Compound  Space group  Case  Theory  Remark  Result  observed
Al3Pt2  #194  -  PET-OMat-S (machine-learned potential)  -  E_form -0.85 eV per atom  Al3Pt2 (P-3m1): formation enthalpy = -475 kJ/mol (quoted from the de Boer and Pretorius compilations)
ordered ScIn0.5Ga0.5O3  #164  -  GGA-PBE  -  average electron effective mass 0.29 m_e  -
Mg4H2O5  P-3m1  +0.5% uniaxial strain along [1-100]  r2SCAN+rVV10  -  calculated bandgap 5.05 eV  -
Zn3O2S  #44  under 6 GPa  GGA-PBEsol  -  average electron effective mass 0.13 m_e  -
NiPtW2  #47  +1.5% (001) biaxial strain  PET-OMat-S (machine-learned potential)  -  lowest optical-branch frequency at the BZ center (negative for an imaginary mode) 63.69 cm⁻¹  -
Ag3Cu3Al2  Pmm2  -  GGA-PBEsol  doubtful: it includes the strain energy of another functional's geometry  E_form -0.07 eV per atom  -
NbOBrI  -  sheet, -1.5% biaxial strain in its plane  HSE06@PBE  -  electron affinity 3.92 eV  -
ReV2WS8  #25  -  r2SCAN+rVV10  -  DOS within ~0.4 eV of EF 0.258 states/eV per atom  -
Pd3IrSi4  #99  -  SevenNet-l3i5 (machine-learned potential)  without LO-TO splitting  top zone-centre optical mode 384 cm⁻¹  -
VY2B2  #136  -  GGA-PBE  -  E_form -0.06 eV per atom  -
WSnO5  #107  under 10 GPa  vdW-DF-cx  -  calculated bandgap 1.13 eV  -
Hf2Nb3CN4  Cm  +1.5% shear strain between [001] and [010]  GGA-PBEsol  -  average nearest-neighbor distance 2.175 Å; minimum first-shell coordination distance d_min of N 2.153 Å; longest N–neighbour distance in the first coordination sphere 2.369 Å  -
Ga6SbAs5  #156  +3% (11-20) biaxial strain  SevenNet-l3i5 (machine-learned potential)  -  volume 25.7 Å³/atom  -
SrRu2As2  I4/mmm  -  GGA-PBEsol  -  DOS within ~0.2 eV of EF 0.341 states/eV per atom  -
ordered Sn0.25Si0.75O2  #10  ordered, space group Pm  r²SCAN  -  ΔE relative to the P2/m configuration -0.001 meV per atom  -
Ti2SrPbO6  #225  +2% strain along [001], no Poisson relaxation  GGA-PBEsol  -  strain energy 4.280 meV per atom; uniaxial stress (tension positive) 5.991 GPa  -
ordered Ta0.5Nb0.5N  #123  -  GGA-PBE  -  volume 10.8 Å³/atom  -
SnHfSi2O8  #119  at the lattice parameters of HfGeSi2O8  r²SCAN  -  hole conductivity effective mass (directional harmonic mean) 1.934 m_e  -
FePtCo6  P4/mmm  -  MACE-MPA-0 (machine-learned potential)  -  elastic stiffness constant C44 124.7 GPa  -
ordered PbSe0.5Te0.5  #166  -  GGA-PBEsol  -  volume 30.8 Å³/atom  -
CrHfSb2  #164  -  rSCAN  -  DOS within ~0.4 eV of EF 0.487 states/eV per atom; maximum atom-resolved spin moment 3.278 Bohr magnetons  -
MnLiPO4  #62  +1.2% (001) biaxial strain  PET-OMat-S (machine-learned potential)  -  strain energy 1.736 meV per atom; average in-plane stress (tensile positive) 2.038 GPa  -
FeLuTe3  #221  -  GGA-PBE  -  E_form 0.01 eV per atom  -
ordered In0.5Ga0.5S  #160  -  r2SCAN+rVV10  -  volume 23.8 Å³/atom  -